How well do first-principles methods describe ZrNiSn (F-43m)?

### Lattice thermal conductivity at 300 K
| source | value | notes |
|---|---|---|
| Boltzmann equation in PET-MAD, on a structure that the potential relaxed and DFT didn't, by the Boltzmann equation in a learned potential | 14.44 W/(m K) | calculated |
| lab | 11.4 W/(m K) | thermal conductivity, half-Heusler, 298 K |
| lab | 8.8 W/(m K) | thermal conductivity, 300 K |